Compound & Space group & Theory & Remark & Calculated electronic band gap [eV] & experimental value \\
\hline
rocksalt TmSb & - & r2SCAN & 4f levels left out & 0.00 & - \\
strontium gallium telluride (SrGa2Te4) & Cccm, No. 66 & HSE06 & - & 1.07 & SrGa2Te4 (I4/mcm): band gap = 0.93 eV (powder, 295 K, diffuse reflectance) \\
Y8MnTi4Sn3O28 & P2/m & r²SCANh & - & 3.60 & - \\
nickel gallium germanide (NiGaGe) & F-43m, No. 216 & r2SCAN & - & 0.00 & - \\
lithium manganese iodide (LiMnI3) & R-3, No. 148 & r²SCAN+U+rVV10 & - & 3.28 & - \\
strontium aluminum oxide (SrAl4O7) & C2/c, No. 15 & G0W0 with spin-orbit coupling & - & 7.01 & SrAl4O7 (C2/c): optical gap = 5.11 eV (powder, doped with 15% Dy3+, combustion synthesis, UV absorption) \\
In3PTe3 & Pmn2_1, No. 31 & HSE06 & - & 0.58 & - \\
sodium zinc sulfide (Na2ZnS2) & Ibam, No. 72 & HSE06 & - & 3.66 & - \\
CsY2CuS4 & Cmcm & DD-RSH-CAM with spin-orbit coupling & - & 2.61 & - \\
potassium lead oxide (K2PbO2) & P-1, No. 2 & HSE06 & - & 2.73 & - \\
NiIn24As7Se48 & P1, No. 1 & r²SCAN+rVV10 & - & 0.45 & - \\
barium titanium antimonide (Ba4TiSb4) & P-43n, No. 218 & HSE06 & - & 1.45 & - \\
silver gallium sulfide (AgGaS2) & Pna2_1, No. 33 & r2SCAN & - & 1.69 & AgGaS2 (Pna21): band gap = 2.7 eV (nanostructure, 295 K, optical absorption) \\
thallium nickel sulfide (Tl2Ni3S4) & Fmmm, No. 69 & HSE06 with spin-orbit coupling & - & 1.23 & - \\
CdI2-type SiS2 & - & HSE06 & - & 2.18 & - \\
Ho-Cu-Au-Pb compound Ho8Cu8AuPb7 & Fmm2, No. 42 & r2SCAN & 4f levels left out & 0.00 & - \\
Fe8Ga7BTe8O48 & P3 & HSE06 & - & 3.33 & - \\
Ag16Cd7RuSi8O32 & P1, No. 1 & HSE06 & - & 1.07 & - \\
Ga4Sb3As & P-43m & HSE06+D3 & - & 0.52 & GaAs0.25Sb0.75 (alloy, F-43m): band gap = 0.68 eV (polycrystal, 300 K, optical) \\
Ag2BeGeSe4 & I-4, No. 82 & DD-RSH-CAM with spin-orbit coupling & - & 2.01 & - \\
orthorhombic ZnGeN2 & Pna21 & an optimally tuned hybrid with spin-orbit coupling & - & 3.58 & band gap = 3.2 eV (powder, diffuse reflectance at room temperature) \\
siliceous ferrierite (SiO2) & Immm & HSE06 & - & 7.48 & SiO2 (quartz, P3121): band gap = 9.0 eV (approximate) \\
SnNb(PO4)3 & R3c, No. 161 & r²SCANh & - & 4.52 & - \\
PbTeO3 & P41 & DD-r²SCANH with spin-orbit coupling & - & 4.17 & - \\